Computed values

| Compound | Symmetry | System | Functional | Remark | Result | measured |
|---|---|---|---|---|---|---|
| YDyF6 | P321 | - | HSE06 | 4f levels left out | theoretical Eg^dir 10.13 eV | - |
| TaHfO3N | P2_1/c | - | r²SCAN | - | average volume per atom 11.1 A^3/atom | - |
| ZnIr3 | P6_3/mmc | - | r²SCAN | - | formation energy 0.07 eV per atom | - |
| ZnNdSbO | P4/nmm | - | HSEsol | 4f moments left out | total magnetic moment per atom 0.00 Bohr magnetons per atom | - |
| B2 InRh | - | (1 1 0) facet | r²SCAN | - | E_vac − EF 4.68 eV | - |
| Sn2GeO6 | P4_2/mnm | - | r²SCAN | - | calculated density 6.74 g cm⁻³; energy above the convex hull of competing phases 28 meV atom⁻¹; cohesive energy (E_coh) 4.87 eV per atom | - |
| Y2Lu2C3 | Cmmm | - | r2SCAN+rVV10 | - | calculated density 7.52 g cm⁻³; energy above the convex hull of competing phases 94 meV atom⁻¹; cohesive energy (E_coh) 6.26 eV per atom; Fermi-level density of states 0.48 per eV per atom | - |
| Ba6Zn6ZrS14 | I4/mcm | (321) surface | r²SCAN | perhaps lowered by a distortion | specific surface energy 0.57 J/m2 | - |
| Al3Ni | Cmcm | (0 1 0) facet, spin polarization neglected | r²SCAN | - | E_vac − EF 4.39 eV | - |
| Al4CO4 | P2_1 | - | r²SCAN | - | average volume per atom 11.8 A^3/atom | Al4CO4 (Cmc21): volume 12.46 Å³/atom (diffraction) |
| SnNi4Y | Cmmm | - | r²SCAN | - | calculated density 8.17 g cm⁻³; energy above the convex hull of competing phases 18 meV atom⁻¹; cohesive energy (E_coh) 4.69 eV per atom; Fermi-level density of states 0.79 per eV per atom | - |
| kesterite Cu2CdGeS4 | I-4 | - | r2SCAN+rVV10 | - | calculated density 4.67 g cm⁻³; energy above the convex hull of competing phases 15 meV atom⁻¹; cohesive energy (E_coh) 3.75 eV per atom | Cu2CdGeS4 (orthorhombic, Pmn21): density 4.6 g/cm³ (from X-ray cell) |
| Rh5Ge3 | Pbam | (0 4 1) facet | r²SCAN | - | r2SCAN E_ads(CH4, molecular) -0.18 eV | - |
| SrCu2O4 | Cmmm | - | HSE06 | - | theoretical Eg^dir 2.93 eV; calculated density 4.70 g cm⁻³; energy above the convex hull of competing phases 5 meV atom⁻¹ | - |
| ordered YMg0.5Cd1.5AsSe2 | Pm | - | r2SCAN+rVV10 | - | formation energy -1.17 eV per atom | - |
| PrClF2 | P2_1/m | - | r²SCAN | - | formation energy -3.85 eV per atom | - |
| GaHgCa2 | Fm-3m | - | r²SCAN | - | shear modulus μ 23 GPa; E 59 GPa | - |
| La10Cu7O22 | Cmmm | (010) surface | r2SCAN+U+rVV10 | - | ionization potential 5.78 eV | - |
| Ga4Co3Li | Im-3m | - | r2SCAN+rVV10 | the magnetic order is undecided | total magnetic moment per atom 0.00 Bohr magnetons per atom | - |
| TiSb2 | I4/mcm | - | r²SCAN | - | total magnetic moment per atom 0.00 Bohr magnetons per atom | - |
| Ti4Bi4CaO15 | Cmc2_1 | - | r²SCAN | - | bulk modulus 93 GPa | - |
| TlRh | P6/mmm | - | r2SCAN+rVV10 | - | formation energy 0.00 eV per atom | - |
| SnCo4Ti4Sb3H | Cm | - | r²SCAN | - | calculated density 7.43 g cm⁻³; cohesive energy (E_coh) 4.44 eV per atom | - |
| SrSi7P10 | P1 | (0 1 -1) facet | r²SCAN | - | specific surface energy 0.79 J/m2 | - |
| Al4Ca3O9 | Cmm2 | - | HSE06 | - | theoretical Eg^dir 5.73 eV; calculated density 3.07 g cm⁻³; energy above the convex hull of competing phases 11 meV atom⁻¹ | - |
| YMg5 | P21/m | (10-1) surface | r²SCAN | - | specific surface energy 0.81 J/m2 | - |
| NiK2Sb2 | Cmcm | neutral missing Ni atom, Ni-rich | r²SCAN | - | ΔEf 0.28 eV | - |
| Ni3MgN | Pm-3m | (1 1 1) facet, spin polarization neglected | r²SCAN | - | E_vac − EF 4.54 eV | - |
| Zr2HfGe | P4_2/n | (3 1 0) facet | r²SCAN | - | specific surface energy 1.93 J/m2 | - |
| GaPt5Ti | P4/mmm | - | r²SCAN | - | calculated density 16.53 g cm⁻³; energy above the convex hull of competing phases -10 meV atom⁻¹; cohesive energy (E_coh) 5.93 eV per atom; Fermi-level density of states 0.34 per eV per atom | - |
| Ni2Mg2Li3 | R-3m | (10-11) facet, spin polarization neglected | r²SCAN | - | E_vac − EF 2.87 eV | - |
| Al2Si2O7 | Aea2 | - | r²SCAN | - | calculated density 2.61 g cm⁻³; energy above the convex hull of competing phases 61 meV atom⁻¹; cohesive energy (E_coh) 6.40 eV per atom | Al2Si2O7 (metakaolinite): density 2.6 g/cm³ (298 K) |